Simulation summary

formula  space group  case  functional  result  experimental value
Ca4TlPb3  R-3m, No. 166  -  r2SCAN meta-GGA  bandwidth of hyperbolic dispersion 0.00 eV; chroma 25; CIE 1976 lightness (L*) 84; a* (redness/greenness) 1; yellowness (b*) 25; smallest eigenvalue of the plasma frequency tensor 6.50 eV  -
TlLaGa4I8  I-4, No. 82  -  r2SCAN+rVV10  total magnetic moment per atom 0.00 μB/atom  -
W4B3  C2/m, No. 12  -  r2SCAN meta-GGA  rigidity modulus 159 GPa; E-modulus 412 GPa  -
HfTaCN  R3m, No. 160  -  r2SCAN meta-GGA  mean atomic volume 11.4 Å³ per atom  -
Y2CF2  R-3m, No. 166  -  r2SCAN meta-GGA  mass per unit volume 5.05 g/cm^3; atomization energy per atom 6.18 eV per atom  -
CuFe2Se3  Pnma  -  r2SCAN meta-GGA  rigidity modulus 21 GPa; E-modulus 55 GPa  -
Ti2GaB  P63/mmc, No. 194  -  DFT (PBEsol)  ΔE_f -0.43 eV per atom  -
YCu2Ga  Fm-3m, No. 225  -  DFT-LDA  rigidity modulus 22 GPa; E-modulus 61 GPa  -
CoRuB2  Cmcm, No. 63  -  r2SCAN meta-GGA  calculated band-gap energy 0.00 eV  -
MgIn2Se2I2  R-3m, No. 166  -  r2SCAN+rVV10  calculated band-gap energy 1.38 eV  -
TiTa5W5B2  Amm2, No. 38  (113) surface  r2SCAN meta-GGA  specific surface energy 3.26 J m⁻²  -
wurtzite-stannite Cu2CdGeS4  Pmn21, No. 31  -  HSE06 hybrid DFT  calculated min. direct gap 1.68 eV; calculated energy gap including spin-orbit interaction 1.67 eV  band gap 2.05 eV (orthorhombic), band gap 2.05 eV (orthorhombic wurtzite-like, quoted from earlier experiment)
Mo2O3(PO4)2  Fmm2  -  r2SCAN+U  bulk modulus 75 GPa  -
Ge4S5  Immm, No. 71  -  r2SCAN+rVV10  mass per unit volume 4.30 g/cm^3; E_compound − E_competing phases 145 meV per atom; atomization energy per atom 3.70 eV per atom; DOS(E_F) 0.36 per eV per atom  -
Ag2PdO3  R32, No. 155  temperature: 900, bands: hse06, carriers: electrons, doping: 19  phonons at Γ and the response to a field (r2SCAN)  total (electronic + ionic) dielectric constant passed to AMSET 15.9; ħω_po 29 meV  -
Ca2Mg2AlON3  P3m1  temperature: 300, grain: 20  Boltzmann equation in PET-MAD, on a structure that the potential relaxed and DFT didn't  orientationally averaged lattice thermal conductivity κ_lat with grain-boundary scattering (d = 20 nm, T = 300 K, ML potential, BTE) 5.87 W/m·K  -
RuInGa2  P42/mnm, No. 136  -  r2SCAN+rVV10  ΔE_f -0.28 eV per atom  -
BiV3O9  C2/m, No. 12  -  r2SCAN+rVV10  total magnetic moment per atom 0.00 μB/atom  -
4H-SnSe2  -  -  r2SCAN+rVV10  mean atomic volume 26.3 Å³ per atom  SnSe2 (P-3m1): volume 25.73 Å³/atom (diffraction)
KNaTaWO6  R3m, No. 160  -  r2SCAN meta-GGA  bulk resistivity at room temperature 22.9 μΩ·cm  -
YTiTaO6  Cm, No. 8  (010) surface  r2SCAN meta-GGA  specific surface energy 1.12 J m⁻²  -
V6ReFe3  R-3m, No. 166  (10-17) surface  r2SCAN meta-GGA  specific surface energy 2.85 J m⁻²  -
Rb2YScS4  R-3m, No. 166  -  r2SCAN with the gap of HSE06, with independent particles  film extinction coefficient at 193 nm 0.99; optical constant n of the film at a wavelength of 193 nm 2.10  -
LiAu  F-43m  -  an independent-particle absorption spectrum (r2SCAN, shifted to G0W0's gap)  calculated optical absorption edge minus bandgap 0.75 eV; optical anisotropy Δn (589 nm) 0.000; refractive index at 589 nm 2.64  -